Calculated properties

## tetradymite-type Hf2PTe2 in R-3m
r2SCAN+rVV10 results
B_0: 45 GPa

## Hf2InC MAX phase
r2SCAN+rVV10 results
B_0: 143 GPa

## zinc-blende BePo in F-43m
r²SCAN results
B_0: 51 GPa

## AgRhS2 in R3m
r2SCAN+rVV10 results
B_0: 105 GPa

## Ti4CoSb2 in I4/mcm
r2SCAN+rVV10 results
B_0: 99 GPa

## MgO in F-43m
r2SCAN+rVV10 results
B_0: 127 GPa
measured: MgO (rocksalt, Fm-3m): bulk modulus 161.6 GPa (single crystal, ultrasonic resonance)

## TlZnAsO4 in P21
r²SCAN results
B_0: 42 GPa

## MnTaO4 in P2/c
r²SCAN results
B_0: 190 GPa